CdGeAsSb (Cc), (100) plane strained biaxially by +2% by PET-OMat-S (machine-learned potential) => average volume per atom 30.3 A^3/atom
ZnCuAgGeS4 (I-4) by PET-MAD-S 1.6 (machine-learned potential) (remark: without LO-TO splitting) => highest-frequency Γ mode without LO–TO splitting 349 1/cm
Sb4AlN5 (R3m) by r2SCAN+D3(BJ) => average volume per atom 18.2 A^3/atom
In2Te3 (R-3c) by PBEsol => E_f -0.20 eV atom⁻¹ [observed: In2Te3 (F-43m): formation enthalpy -191.7 kJ/mol]
Nb3HfC4 (Pm-3m) by HSE06 => K0 309 GPa
FeAs2O (Pmc21), -1.2% uniaxial strain parallel to [100] by rVV10 => magnetic moment 0.00 μB per atom
Ti3GeTe8 (P2) by HSE06 => average volume per atom 27.6 A^3/atom
ordered Rb0.5Na0.5ZnAs (P-3m1) by TASK => electron effective mass 0.12 m₀
ordered Cd0.25Hg0.75BiAs (P3m1) by HSE06 => E_f 0.07 eV atom⁻¹
ordered Hg0.25Mg0.75O (P-4m2) by HSEsol+SOC => calculated energy band gap 1.97 eV
BaSr2CaSe3S (Pm) by PET-OMat-S (machine-learned potential) => average volume per atom 30.9 A^3/atom
rutile-type IrO2, +2% strain along the [100] axis, no transverse cell relaxation by PET-OMAD-S (machine-learned potential) (remark: without LO-TO splitting) => highest-frequency Γ mode without LO–TO splitting 736 1/cm [observed: unstrained IrO2 (rutile, P42/mnm): highest zone-centre phonon 752 cm⁻¹ (Raman scattering)]
ordered HfIn0.5Al0.5 (I-4m2) by MACE-MPA-0 (machine-learned potential) => K0 109 GPa
ordered Ba0.2Sr0.4Ca0.4O (C2/m) by r²SCAN => electron effective mass 0.55 m₀
Bi2NiLa (P4/nmm) by HSE06 (remark: without LO-TO splitting) => highest-frequency Γ mode without LO–TO splitting 167 1/cm
IrSiTe (P21/c) by GAM => average volume per atom 19.8 A^3/atom
PtKO6I (P312), (11-20) plane strained biaxially by +0.75% by r2SCAN+D3(BJ) => orientationally averaged electronic relative permittivity εr,∞ 3.777, direction-averaged n(0) 1.944
IrPt (P4/nmm) by PBEsol (remark: without LO-TO splitting) => highest-frequency Γ mode without LO–TO splitting 210 1/cm
ZnCd5Se3STe2 (Cm) by r²SCAN => average volume per atom 29.2 A^3/atom
PdAuTi6 (Pm-3) by WC => mean density of states in a window of roughly ±0.2 eV centred on EF 1.214 states/eV per atom
fluorite CaF2, -0.75% uniaxial strain parallel to [110] by HSE06 => calculated Eg^dir 9.721 eV [observed: unstrained CaF2 (Fm-3m): smallest direct gap 12.1 eV (far-UV reflectance)]
AlRaO6I (P312) by r²SCAN => a 5.079 angstrom, unit-cell parameter c 6.018 angstrom, D_calc 5.878 g/cm³, avg. NN distance rNN 1.988 angstrom
InAgSe2 (R-3m), +1.5% (11-20) biaxial strain, out-of-plane dimension fixed by TM => mean density of states in a window of roughly ±0.2 eV centred on EF 0.231 states/eV per atom, mean Fermi speed 3.334 10⁵ m/s
A15 AlMo3 (Pm-3n) by r2SCAN+rVV10 => E_f -0.25 eV atom⁻¹
ordered SnS0.75Se0.25 (P4/mmm) by PBEsol => K0 60 GPa
Sn4AsI3Br2 (C2/m) by PBEsol => isotropic aggregate VS 1.441 km s⁻¹, θD^el 146.0 K
NiFeMn2 (Pmm2) by PBEsol => D_calc 9.182 g/cm³, avg. NN distance rNN 2.398 angstrom, average distance between Fe and its 12 nearest neighbours 2.427 angstrom, average distance between Ni and its 12 nearest neighbours 2.429 angstrom
Mo3TiS4Te4 (P3m1), +0.5% uniaxial strain parallel to [11-20] by r2SCAN+D3(BJ) => a 3.381 angstrom, unit-cell parameter c 26.34 angstrom, D_calc 6.183 g/cm³, avg. NN distance rNN 2.544 angstrom, minimum first-shell coordination distance d_min of S 2.374 angstrom, maximum distance from S to its first-shell neighbors 2.462 angstrom
SrCuIn2Sn (I4mm) by r²SCAN => average volume per atom 25.1 A^3/atom
ordered SnS0.25Se0.5Te0.25 (P2/m) by HSE06 => lowest zone-center optical phonon frequency (negative if imaginary) -92.44 1/cm
YScO3 (R-3) by PBEsol => D_calc 4.699 g/cm³, avg. NN distance rNN 2.104 angstrom, a 5.522 angstrom, unit-cell parameter c 14.60 angstrom, average nearest-neighbor distance at the 6-coordinate Sc site 2.133 angstrom [observed: YScO3 (perovskite, Pnma): density 4.931 g/cm³ (from unit-cell volume)]
MgLiBO3 (P-1) by r2SCAN+D3(BJ)-ATM => electron effective mass 0.52 m₀